Simulation summary

At the HSE06 hybrid DFT level, TaV2MoC4 [R3m, rhombohedral] shows an average volume per atom of 10 Å³ per atom.

According to DFT (PBEsol), Ga4Pt3Ca [P4/mmm, tetragonal] has an average volume per atom of 18 Å³ per atom.

At the r2SCAN0 level, HfSiO4 [I41/amd] (+2% biaxial strain in the (110) plane) shows an average volume per atom of 11 Å³ per atom. Experimentally, unstrained HfSiO4 (I41/amd) has a volume of 10.73 Å³/atom (diffraction).

At the r2SCAN meta-GGA level, WV [Pm-3m, cubic] shows an average volume per atom of 14 Å³ per atom.

At the DFT (PBEsol) level, CaSe3 [Cmcm, orthorhombic] shows an average volume per atom of 26 Å³ per atom.

According to rVV10, ZrTe2 [R-3m, rhombohedral] (+0.5% (0001) biaxial strain) has an average volume per atom of 33 Å³ per atom.

At the DFT (PBEsol) level, InCaNaF6 [P3, trigonal] shows an average volume per atom of 12 Å³ per atom.

According to MACE-MPA-0 (machine-learned potential), IrBaGe3 [I4mm, tetragonal] has an average volume per atom of 22 Å³ per atom.

According to DFT (PBEsol), Li2GeS3 [Cc, monoclinic] has an average volume per atom of 20 Å³ per atom.

At the LDA+U level, ceria (CeO2) [Fm-3m, cubic] (-4.5% (110) biaxial strain) shows an average volume per atom of 13 Å³ per atom. Experimentally, unstrained CeO2 (Fm-3m) has a volume of 13.20 Å³/atom (diffraction).

At the sX-LDA level, wurtzite CdTe [P63mc] (-1% uniaxial strain along [0001]) shows an average volume per atom of 34 Å³ per atom. In the lab, unstrained CdTe (F-43m) shows a volume of 34.01 Å³/atom (diffraction).

According to DFT (PBEsol), BaSr3H4As4 [Imm2] has an average volume per atom of 24 Å³ per atom.

According to PET-MAD-S 1.6 (machine-learned potential), Ba2Cd2Au4ZnHg [C222] has an average volume per atom of 25 Å³ per atom.

At the r2SCAN meta-GGA level, RbK3N4F2 [Cm] (at 10 GPa) shows an average volume per atom of 15 Å³ per atom.

According to r2SCAN meta-GGA, Ba2OsH6 [Fm-3m] has an average volume per atom of 15 Å³ per atom.

According to r2SCAN+D3(BJ)-ATM, La2SeSO6Cl2 [Pm, monoclinic] has an average volume per atom of 23 Å³ per atom.

At the PBEsol+D3 level, ordered Mg0.5Cd0.5S0.5Se0.5 [R3m, rhombohedral] (-2.25% (0001) biaxial strain) shows an average volume per atom of 24 Å³ per atom.

According to DFT (PBEsol), GaFe3Sb2 [P6/mmm, hexagonal] has an average volume per atom of 16 Å³ per atom.

According to HSE06 hybrid DFT, L12 Fe3Pt [Pm-3m, cubic] has an average volume per atom of 13 Å³ per atom. Experiment gives it a volume of 12.97 Å³/atom (diffraction).

According to DFT (PBEsol), CuZr2P [Amm2, orthorhombic] has an average volume per atom of 17 Å³ per atom.

According to r2SCAN meta-GGA, ordered GaMo0.5W0.5O4F [P-4m2, tetragonal] (-1.6% uniaxial deformation along [100]) has an average volume per atom of 13 Å³ per atom.

At the DFT (PBEsol) level, CdPdF6 [R-3, rhombohedral] shows an average volume per atom of 14 Å³ per atom. When it is measured, the volume is 13.40 Å³/atom (diffraction).

According to r2SCAN-L, In2Rh [I4/mcm, tetragonal] has an average volume per atom of 21 Å³ per atom.

According to vdW-DF-cx, NiRh2AlC [P4/mmm, tetragonal] has an average volume per atom of 12 Å³ per atom.

At the r2SCAN meta-GGA level, SnIn2S [I-42d, tetragonal] (+0.75% (001) biaxial strain) shows an average volume per atom of 31 Å³ per atom.

According to MS-PBEl, Ga2AlLi3O6 [P-31m, trigonal] has an average volume per atom of 9 Å³ per atom.

At the BEEF-vdW level, Co4Lu3YC4 [I-42m, tetragonal] shows an average volume per atom of 15 Å³ per atom.

According to r2SCAN meta-GGA, Sc3LuS4F4 [I4mm, tetragonal] (+1.5% (110) biaxial strain) has an average volume per atom of 14 Å³ per atom.

According to HSE06 hybrid DFT, SnZnAg2Se3S [Cm, monoclinic] has an average volume per atom of 26 Å³ per atom.

According to Stillinger-Weber (force field), ordered Cd0.6Hg0.4Te [R3m, rhombohedral] has an average volume per atom of 34 Å³ per atom.

According to WC, CuAgO2 [Pmmm, orthorhombic] has an average volume per atom of 13 Å³ per atom. Measurements on CuAgO2 (R-3m) find a volume of 12.39 Å³/atom (diffraction).

At the DFT (PBEsol) level, Hg2Ge2N3As [C2, monoclinic] shows an average volume per atom of 16 Å³ per atom.